Computed values

Calculations on Mo2N4Zr (Pbcm, no. 57) with r2SCAN meta-GGA yield a density of 7.13 g/cm³, an energy above competing phases of -168 meV/atom and a cohesive energy of 6.30 eV/atom.
With r2SCAN meta-GGA, we obtain for O3PRb (P212121, no. 19) a bulk modulus of 29 GPa.
With r2SCAN meta-GGA, we obtain for C3Mn3V2 (C2/m, no. 12) a net moment of 0.00 μB per atom.
Calculations on Al2Se3 (Cmce, no. 64) (nonmagnetic calculation) with r2SCAN+rVV10 yield a volume of 26.5 Å³ per atom. Measurements on Al2Se3 (Cc) find a volume of 24.63 Å³/atom (diffraction).
Calculations on F6Hg2Xe (Cmce, no. 64) with GW (G₀W₀@r2SCAN) yield a theoretical band gap of 3.50 eV.
With r2SCAN meta-GGA, we obtain for VCu (P4/nmm) an energy of formation of 0.07 eV per atom.
Calculations on F3Ir2K3O6 (R-3c, no. 167) with r2SCAN meta-GGA yield a volume of 15.0 Å³ per atom.
Calculations on the (210) surface of RuOs2O6 (Pnnm) with r2SCAN meta-GGA yield a surface energy of 1.68 J/m².
Calculations on NbSV2 (Cmcm, no. 63) with r2SCAN meta-GGA yield a volume of 13.7 Å³ per atom.
Calculations on BaCdO2 (Fdd2, no. 43) with r2SCAN meta-GGA yield a theoretical band gap of 2.22 eV.
Calculations on Cu2O4Ta (Cc, no. 9) with r2SCAN+rVV10 yield a largest atomic moment of 0.59 μB, a magnetisation of 0.02 T, a size of the spin polarisation at Fermi level of 27 % and a lead of parallel spins over the best other order of -28 meV per magnetic atom.
With PBEsol+DMFT at 600 K, we obtain for BaFeO2 (P3121, no. 152) a share of one kind of magnetic ion in the states at the poorer edge of the gap by DMFT of 46 %.